How well do first-principles methods describe Na3FeSe3 (P21/c)?

Volume: calculated: r2SCAN meta-GGA 24.67 Å³/atom | measured: 24.98 Å³/atom (diffraction)